rev-vdW-DF2 gives ordered Hf0.5Zr0.5SnS4 in P2/m a volume per atom of 22.8 Å³ per atom.
PET-OMat-S+D3(BJ) (machine-learned potential) gives C14H8S6 in P21/c a volume per atom of 12.9 Å³ per atom. As measured, it has a volume of 13.42 Å³/atom (298 K, diffraction).
SevenNet-l3i5 (machine-learned potential) gives strontium uranium zinc oxide (Sr2UZnO6) in Fm-3m a volume per atom of 14.4 Å³ per atom.
r²SCAN gives barium magnesium germanide (BaMg2Ge2) in I4/mmm a volume per atom of 24.7 Å³ per atom. Experimentally, it has a volume of 24.71 Å³/atom (diffraction).
PBEsol predicts that CuCN2 in R-3m has a volume per atom of 9.9 Å³ per atom. When CuCN2 (Cmcm) is measured, the volume is 10.86 Å³/atom (diffraction).
SG4 predicts that copper magnesium aluminum selenide (CuMgAlSe3) in Cm has a volume per atom of 22.8 Å³ per atom.
PBEsol gives manganese aluminum in P4/mmm (-2.25% uniaxial deformation along [001]) a volume per atom of 12.7 Å³ per atom.
r²SCAN+rVV10 predicts that the Y-Ti-Ir compound YTi2Ir2 in I4/mmm has a volume per atom of 19.0 Å³ per atom.